First-principles data

PBE run on Al₃P₂As (Imm2) finished: volume per atom = 21.7 Å³/atom
PET-OMat-S (machine-learned potential) run on Sn₃Cu₂Ni₆Pd (P-3m1), at p = 6 GPa finished: volume per atom = 13.1 Å³/atom
MACE-MPA-0 (machine-learned potential) run on Al₂O₂Te (I4/mmm) finished: volume per atom = 14.6 Å³/atom
LDA run on Sb₂STe₂ (R3m), +0.5% isotropic strain within the (0001) plane finished: volume per atom = 28.2 Å³/atom
PBEsol run on perovskite FeSrO₃, FM state finished: volume per atom = 10.9 Å³/atom
r2SCAN run on HfZrTiN3 (P3m1) finished: volume per atom = 11.1 Å³/atom
PBEsol run on K2PdBr4 (P4/mmm) finished: volume per atom = 33.1 Å³/atom; vs lab value: volume 33.79 Å³/atom (diffraction)
GFN1-xTB (tight binding) run on Mo₂WTaSe₈ (Pmm2), +3% isotropic strain within the (010) plane finished: volume per atom = 20.1 Å³/atom
PBEsol run on AlB6N4Sb3 (Cm) finished: volume per atom = 12.1 Å³/atom
PET-OMat-S (machine-learned potential) run on CrMo₂WN₄ (P3m1), -3% strain applied along the [0001] axis finished: volume per atom = 9.5 Å³/atom
PBE run on α′-InAg₃ finished: volume per atom = 19.0 Å³/atom; vs lab value: volume 17.79 Å³/atom (diffraction)
MACE-MPA-0 (machine-learned potential) run on AlB2-type HfB₂ (P6/mmm) finished: volume per atom = 10.0 Å³/atom; vs lab value: volume 9.90 Å³/atom (diffraction)
PBE run on FeNiSi2O6 (R-3), +2% biaxial strain in the (0001) plane finished: volume per atom = 11.1 Å³/atom
PBEsol run on Hf2Zr2Si3Ge (Pm), -1.2% biaxial strain in the (001) plane finished: volume per atom = 17.0 Å³/atom
LDA run on Ir (Fd-3m) finished: volume per atom = 14.9 Å³/atom; vs lab value: Ir (Fm-3m): volume 14.15 Å³/atom (diffraction)
PET-OMAD-S+D3(BJ) (machine-learned potential) run on Ga5AlSb6 (P3m1), +1.5% biaxial strain in the (11-20) plane finished: volume per atom = 28.2 Å³/atom
PBE run on InAuCa₂O₄ (P4/mmm) finished: volume per atom = 14.7 Å³/atom
PBE run on orthorhombic NaBF₄, -1% isotropic strain within the (001) plane finished: volume per atom = 12.4 Å³/atom; vs lab value: unstrained NaBF4 (Cmcm): volume 12.11 Å³/atom (diffraction)
LDA run on GeSb₂Se₂Te₂ (R-3m), +1.5% isotropic strain within the (0001) plane finished: volume per atom = 26.4 Å³/atom
rSCAN run on δ1-MoN, +0.8% isotropic strain within the (0001) plane finished: volume per atom = 10.2 Å³/atom; vs lab value: unstrained MoN (P63mc): volume 10.01 Å³/atom (diffraction)
LDA run on Ga₂NP (P-3m1) finished: volume per atom = 16.7 Å³/atom
PBEsol run on CaSrH₄ (Pmn2₁) finished: volume per atom = 12.8 Å³/atom
PBE run on NiPdPtCo (Cmmm) finished: volume per atom = 13.4 Å³/atom
PBE run on BiLiGe₂O₆ (P4/mmm), at p = 6 GPa finished: volume per atom = 10.6 Å³/atom